Task: estimate the AM05 result for ScN (scandium nitride) (space group P6$_3$mc, No. 186) (on the lattice of InN).
Answer: theoretical band-gap energy 2.75 eV
Experiment gives unstrained ScN (Fm-3m) a band gap of 0.9 eV.

Task: estimate the DFT-r2SCAN result for Sn$_2$CSe$_6$ (space group C222, No. 21) (at 4.5 GPa) (remark: doubtful: so small a gap may close between the k-points).
Answer: theoretical band-gap energy 0.02 eV

Q: What does DFT-PBE give for rutile tin dioxide (+1.5% shear strain between [100] and [001])?
A: The theoretical band-gap energy is 0.68 eV.
Experimentally, unstrained SnO2 (rutile, P42/mnm) has a band gap of 3.6 eV (single crystal).

Q: What does PBE0 give for InS (indium monosulfide) (space group C2/m, No. 12) (on the lattice of InSe)?
A: The theoretical band-gap energy is 2.27 eV.
Experimentally, unstrained InS (orthorhombic, Pnnm) has a band gap of 1.9 eV.

Q: What does DFT-PBE give for Y3AlN4 (space group Cmmm)?
A: The theoretical band-gap energy is 0.42 eV.

Q: What does r2SCAN+rVV10 give for MoTiC$_2$ (space group R-3m, No. 166) (on the lattice of VMoC2)?
A: The theoretical band-gap energy is 0.00 eV.

Task: estimate the PBE+D3 result for SnK$_2$Te$_3$ (space group Cmce, No. 64) (-1.5% biaxial strain in the (010) plane).
Answer: theoretical band-gap energy 0.84 eV

Task: estimate the DFT-r2SCAN result for SnAl$_2$BaO$_6$ (space group R32, No. 155).
Answer: theoretical band-gap energy 0.71 eV

Q: What does mBJ give for In$_2$AlGa$_3$N$_6$ (space group P31m, No. 157) (+3% uniaxial strain along [1-100])?
A: The theoretical band-gap energy is 2.27 eV.

Task: estimate the DFT (LDA) result for B$_3$As$_3$N$_8$ (space group Pm, No. 6) (on the lattice of B3V3N8).
Answer: theoretical band-gap energy 0.96 eV

Task: estimate the rev-vdW-DF2 result for AlInN2 (space group Pmma).
Answer: theoretical band-gap energy 0.66 eV
In experiments on Al0.5In0.5N (alloy, wurtzite, P63mc), the optical gap is 2.56 eV (film, sputtered on sapphire, degenerate n-type 10^20-10^21 cm-3, Burstein-Moss shifted).

Q: What does HSE06@PBE give for Si$_5$Ge$_7$ (space group Cm, No. 8) (at 2 GPa)?
A: The theoretical band-gap energy is 0.78 eV.

Task: estimate the DFT-PBE result for an isolated sheet of MoWSe$_4$ (+1.5% uniaxial strain along a shortest lattice vector).
Answer: theoretical band-gap energy 1.41 eV

Task: estimate the HSE06@PBE result for Na2GeO3 (space group Cmc21).
Answer: theoretical band-gap energy 4.92 eV

Task: estimate the AM05 result for Mo$_5$ZrN$_6$ (space group C2/m, No. 12) (on the lattice of ZrTi5N6).
Answer: theoretical band-gap energy 0.00 eV

Q: What does LAK give for 4H-zinc sulfide (space group P6$_3$mc, No. 186) (started as P63mc)?
A: The theoretical band-gap energy is 3.36 eV.
Experiment gives it a band gap of 3.85 eV (4H).

Q: What does HSE06@PBE give for BiSb3Se4Te2 (space group Pm)?
A: The theoretical band-gap energy is 0.59 eV.

Q: What does DFT (LDA) give for KHF2 (space group I4/mcm) (+2.4% biaxial strain in the (110) plane)?
A: The theoretical band-gap energy is 7.01 eV.

Q: What does DFT-r2SCAN give for Sr$_3$Ba$_3$Cs$_2$ (space group R3m, No. 160)?
A: The theoretical band-gap energy is 0.00 eV.

Task: estimate the DFT-PBEsol result for Mo$_2$BiTlO$_6$ (space group Pmm2, No. 25).
Answer: theoretical band-gap energy 0.00 eV

Q: What does DFT (LDA) give for TiPt7Si5Ge3 (space group Pm) (+2.25% uniaxial strain along [100], other dimensions held)?
A: The theoretical band-gap energy is 0.00 eV.

Task: estimate the DFT (LDA) result for Mo$_2$Ta$_2$O$_{11}$ (space group R-3m, No. 166) (at 4 GPa).
Answer: theoretical band-gap energy 2.55 eV

Q: What does DFT (LDA) give for MoNbSe$_2$S$_2$ (space group P3m1, No. 156) (-1.5% uniaxial strain along [1-100])?
A: The theoretical band-gap energy is 0.00 eV.

Q: What does HSE03 give for AlIn$_5$P$_5$As (space group P3m1, No. 156) (+2.4% uniaxial strain along [1-100], other dimensions held)?
A: The theoretical band-gap energy is 0.97 eV.

Task: estimate the DFT-PBE result for In5GaAs6 (space group Cm).
Answer: theoretical band-gap energy 0.00 eV

Task: estimate the SCAN result for SnHf$_3$O$_8$ (space group Pmm2, No. 25).
Answer: theoretical band-gap energy 3.09 eV

Task: estimate the DFT-HSE06 result for PtCrCs$_4$F$_{12}$ (space group R-3m, No. 166).
Answer: theoretical band-gap energy 0.00 eV

Task: estimate the DFT-HSE06 result for cubic perovskite lead hafnate.
Answer: theoretical band-gap energy 3.55 eV
In the lab, PbHfO3 (perovskite, Pbam) shows a band gap of 3.4 eV (optical measurement).

Q: What does PBE+D3(BJ) give for Ga$_2$MgGeN$_4$ (space group I-4, No. 82) (+1.5% biaxial strain in the (110) plane)?
A: The theoretical band-gap energy is 1.76 eV.

Task: estimate the optB88-vdW result for SnSi$_7$ (space group P3m1, No. 156) (-2% biaxial strain in the (0001) plane).
Answer: theoretical band-gap energy 0.00 eV

Q: What does HSE06@PBE give for BiAlSr$_2$O$_6$ (space group Fm-3m, No. 225) (at 6 GPa)?
A: The theoretical band-gap energy is 2.33 eV.

Task: estimate the DFT (LDA) result for Ni (nickel) (space group P6$_3$/mmc, No. 194) (no spin).
Answer: theoretical band-gap energy 0.00 eV
In experiments on Ni (Fm-3m), the band gap is 0 eV (a metal, no gap).